Computed values

PBEsol0 gives hexagonal GeO₂ (No. 180) (on the lattice of TiO2) a calculated E_g of 3.69 eV. Measurements on unstrained GeO2 (rutile, P42/mnm) find a band gap of 4.68 eV (10 K, optical absorption).
DFT (PBE) gives cubic Ni₄N (No. 215) (on the lattice of Mn4N) a calculated E_g of 0.00 eV.
LDA (VWN) predicts that orthorhombic CoCuAl₂ (No. 67) (+3% biaxial strain in the (001) plane) has a calculated E_g of 0.00 eV.
DFT (PBE) predicts that rhombohedral W₄CoNi (No. 166) has a calculated E_g of 0.00 eV.